DFT results

compound; space group; system; method; refractive index at 589 nm with excitons; observed
SrPbCd2O2S2; P3m1; on the lattice of SrPbZn2O2S2; HSE06+BSE; 2.764; -
AlN; F-43m; +4.5% uniaxial strain along [001]; G0W0+BSE; 2.192; unstrained AlN (P63mc): refractive index = 2.15 (infrared)
BaZnO2; Cmcm; at 8 GPa; HSE06+BSE; 2.104; -
cubic MgCa3O4; P-43m, cubic; -; HSE06+BSE; 1.933; -
orthorhombic strontium orthosilicate (Sr2SiO4); Fddd, orthorhombic; -; HSE06+BSE; 1.768; Sr2SiO4 (P21/c): refractive index = 1.722 (at 656 nm, least principal value, dispersion immersion method)
Li2S; Pnma; -; HSE06+BSE; 2.390; -
orthorhombic Li2MgI4; Cmmm, orthorhombic; cell parameters taken from Li2CdI4; HSE06+BSE; 2.176; -
trigonal silicon carbide (SiC); P3m1, trigonal; -; G0W0+BSE; 2.654; SiC (trigonal): refractive index = 2.654 (293 K)
rock-salt strontia; Fm-3m, cubic; biaxial ε∥ = -1.6%, (001) plane; HSE06+BSE; 2.080; unstrained SrO (rock-salt, Fm-3m): refractive index = 1.87 (at 589 nm)
monoclinic zirconium dioxide; -; at 15 gigapascals; HSE06+BSE; 2.341; ZrO2 (monoclinic, P21/c) at ambient pressure: refractive index = 2.13 (at 589 nm)
orthorhombic GaAl2N3; Imm2, orthorhombic; at 20 gigapascals; HSE06+BSE; 2.235; GaAl2N3 (alloy, P63mc): refractive index = 2.176 (film, in the basal plane, prism coupling at 632.8 nm)
cubic magnesia (MgO); Pm-3m, cubic; -; G0W0+BSE; 1.918; MgO (periclase, Fm-3m): refractive index = 1.74 (visible light)
trigonal CsK2Br3; P-3m1, trigonal; -; HSE06+BSE; 1.802; -
tetragonal AlB4N5; I-4, tetragonal; at 6 gigapascals; HSE06+BSE; 2.144; -
CaAlSiN3; P21; -; G0W0+BSE; 2.075; -
rhombohedral MgAl2GeO6; R3, rhombohedral; -; HSE06+BSE; 1.862; -
CdCN2; C2/m; -; HSE06+BSE; 2.156; -
orthorhombic ordered Ga0.75Al0.25N; Amm2, orthorhombic; under uniaxial strain of +3% in the [001] direction; HSE06+BSE; 2.403; -
tetragonal zinc silicon nitride (ZnSiN2); I-42d, tetragonal; biaxial ε∥ = -0.5%, (001) plane; HSE06+BSE; 2.332; ZnSiN2 (Pna21): refractive index = 2.205 (film, at 676.4 nm, along c, TE max guided mode, assumed to be n_z)
rhombohedral YScIn2N4; R-3m, rhombohedral; -; HSE06+BSE; 2.978; -
chalcopyrite magnesium silicon nitride; -; under uniaxial strain of +3% in the [110] direction; HSE06+BSE; 2.146; -
SiGeN2O; P1; -; HSE06+BSE; 2.005; -
BeZnS2; R3m; -1.6% biaxial strain in the (0001) plane; HSE06+BSE; 2.519; -
rhombohedral Zn2ScGa3O8; R-3m, rhombohedral; cell parameters taken from Zn2AlGa3O8; G0W0+BSE; 1.945; -
orthorhombic Mg3CaO4; Cmmm, orthorhombic; -; HSE06+BSE; 1.828; -
zinc metasilicate ilmenite; -; -; G0W0+BSE; 1.802; ZnSiO3 (amorphous): refractive index = 1.65 (at 589 nm)
orthorhombic Ba3Br5Cl; Amm2, orthorhombic; -; HSE06+BSE; 2.082; -
CuAgB2S2Se2; C2; +1.6% biaxial strain in the (010) plane, other dimensions held; HSE06+BSE; 3.077; -
hexagonal SrHOI; P63mc, hexagonal; biaxial ε∥ = -3%, (0001) plane; HSE06+BSE; 2.035; -
argutite (germania); -; -; G0W0+BSE; 1.932; refractive index = 2.016 (crystalline, 6-coordinated Ge, at 589 nm, mean over crystal directions if anisotropic)
rhombohedral ordered MgS0.5Se0.5; R-3m, rhombohedral; biaxial ε∥ = +1%, (0001) plane; G0W0+BSE; 2.571; -
B4 magnesium selenide; -; biaxial ε∥ = +2.4%, (10-10) plane; G0W0+BSE; 2.248; unstrained MgSe (rock salt, Fm-3m): refractive index = 2.44 (at 589 nm)